Simulation summary

* fergusonite NbLaO<sub>4</sub> (No. 15): HSE06@PBE calculated E<sub>gap</sub> 5.58 eV; vs measured: optical gap = 4.35 eV (from a fit that allows for excitons, at an unstated temperature, by diffuse reflectance, on a powder)
* rhombohedral Sn<sub>3</sub>SiO<sub>8</sub> (No. 148): rigid-ion Morse (force field) (remark: without LO-TO splitting) highest phonon wavenumber at q = 0 (without LO–TO splitting) 826 1/cm
* rhombohedral SnSb<sub>2</sub>O<sub>6</sub> (No. 146), +1.5% uniaxial strain along [11-20], other dimensions held: MACE-MPA-0+D3(BJ) (machine-learned potential) strain-induced change in total energy 0.659 meV per atom, uniaxial stress (tension positive) 0.935 GPa
* rhombohedral AgNi (No. 166), +1.5% uniaxial strain along [0001], other dimensions held: DFT (PBE) (remark: doubtful) DOS within ~0.2 eV of E<sub>F</sub> 1.010 states/eV per atom
* monoclinic Si<sub>8</sub>C<sub>7</sub>Ge (No. 6), -1% biaxial strain in the (001) plane: PBE+D3(BJ) DOS within ~0.4 eV of E<sub>F</sub> 0.092 states/eV per atom
* orthorhombic MoTeO<sub>6</sub> (No. 31), +2% biaxial strain in the (010) plane, other dimensions held: rev-vdW-DF2 (remark: doubtful) DOS within ~0.4 eV of E<sub>F</sub> 0.186 states/eV per atom
* orthorhombic RuB<sub>4</sub> (No. 58), at 8 GPa: MACE-MPA-0 (machine-learned potential) volume 7.9 Å3/atom
* Pt2In3Ga (P-4m2), -2% uniaxial strain along [100]: MACE-MPA-0 (machine-learned potential) volume 21.5 Å3/atom
* tetragonal ZnNaAs (No. 129), on the lattice of NaZnSb: PET-OMAD-S (machine-learned potential) lowest zone-center optical phonon frequency (negative if imaginary) 63.01 1/cm
* hexagonal MoSSe (No. 186): hybrid DFT (HSE06) calculated minimum direct energy gap 2.096 eV
* NiAs-type CrTe (No. 194), -2.4% biaxial strain in the (11-20) plane: DFT (PBE) DOS within ~0.2 eV of E<sub>F</sub> 0.687 states/eV per atom, spin polarization near the Fermi level 37.87 %, highest spin moment of any atom 3.064 μB; vs measured: unstrained CrTe (NiAs type, P63/mmc): ordered moment = 2.45 μB (for Cr)
* trigonal Tl<sub>3</sub>Mn<sub>5</sub>O<sub>14</sub> (No. 157): PBE+U highest spin moment of any atom 3.000 μB
* orthorhombic B<sub>2</sub>NP (No. 35), at 4.5 GPa: GFN1-xTB (tight binding) volume 11.2 Å3/atom
* In<sub>2</sub>SeS, two-dimensional structure: DFT (r2SCAN) (remark: doubtful) ionization energy 6.33 eV
* PtZrP2 (P4/nmm): DFT (PBEsol) enthalpy of formation -0.86 eV per atom
* tetragonal CdLiH<sub>2</sub> (No. 123), at 10 GPa: r2SCAN+D3(BJ) DOS within ~0.2 eV of E<sub>F</sub> 0.142 states/eV per atom
* trigonal ZnMnO<sub>2</sub> (No. 156), +3% biaxial strain in the (0001) plane: rigid-ion Morse (force field) strain-induced change in total energy 5.955 meV per atom, mean biaxial stress (tension positive) 1.294 GPa
* cubic InS (No. 225): DFT (PBEsol) DOS within ~0.4 eV of E<sub>F</sub> 0.439 states/eV per atom
* Sn2GeSi5 (P-42m): DFT (r2SCAN) effective mass of electrons 0.14 mₑ
* wurtzite CdTe (No. 186): MACE-MPA-0 (machine-learned potential) G<sub>H</sub> 11.72 GPa, isotropic Young's modulus in the Voigt–Reuss–Hill (VRH) scheme 31.44 GPa, c<sub>11</sub> 49.77 GPa, c<sub>12</sub> 28.59 GPa, c<sub>13</sub> 20.29 GPa, c<sub>33</sub> 60.01 GPa; vs measured: CdTe (F-43m): shear modulus = 14 GPa (polycrystal, 298 K); CdTe (zincblende, F-43m): Young's modulus = 37 GPa
* tetragonal Ti<sub>2</sub>ZrPb<sub>3</sub>O<sub>9</sub> (No. 99), +2% uniaxial strain along [110]: SevenNet-l3i5 (machine-learned potential) volume 14.2 Å3/atom
* hexagonal GaTa<sub>2</sub> (No. 194): DFT (PBE) calculated E<sub>gap</sub> 0.00 eV
* TaHf<sub>2</sub>S<sub>2</sub>Se<sub>4</sub>, two-dimensional structure, +1.5% biaxial strain in its plane: DFT (PBEsol) DOS within ~0.2 eV of E<sub>F</sub> 0.329 states/eV per atom, strain-induced change in total energy 4.764 meV per atom, average in-plane stress σ<sub>2D</sub> (+ tensile, − compressive) 1.357 N/m
* orthorhombic TaScGe<sub>4</sub> (No. 22), +0.8% uniaxial strain along [100]: PET-OMat-S (machine-learned potential) volume 17.4 Å3/atom
* orthorhombic PbSnGe<sub>2</sub> (No. 25), -0.8% uniaxial strain along [001]: DFT (PBE) DOS within ~0.2 eV of E<sub>F</sub> 0.196 states/eV per atom, strain-induced change in total energy 0.354 meV per atom, uniaxial stress (tension positive) -0.274 GPa
* Fe7Co4Ni3 (Pm), +1.5% shear strain between [001] and [010]: DFT (PBEsol) average nearest-neighbour interatomic distance 2.450 Å, distance from nickel to the closest atom in its first coordination shell 2.452 Å, longest Ni bond length in the first coordination shell 2.513 Å
* orthorhombic Sn<sub>2</sub>NiCo<sub>3</sub> (No. 38): DFT (PBEsol) calculated E<sub>gap</sub> 0.00 eV
* orthorhombic CoFe<sub>2</sub>K<sub>2</sub> (No. 64): DFT (PBE) volume 24.5 Å3/atom
* tetragonal ZnO (No. 123), -3% biaxial strain in the (001) plane: rev-vdW-DF2 strain-induced change in total energy 45.56 meV per atom, mean biaxial stress (tension positive) -18.18 GPa
* CaSc2FeO6 (R-3): MACE-MPA-0 (machine-learned potential) (remark: without LO-TO splitting) highest phonon wavenumber at q = 0 (without LO–TO splitting) 548 1/cm
* BiSbSeTe2 (P21/m), +1.2% uniaxial strain along [100]: PBE+D3(BJ) volume 30.9 Å3/atom
* hcp Ni: PET-OMat-S (machine-learned potential) lowest zone-center optical phonon frequency (negative if imaginary) 130.8 1/cm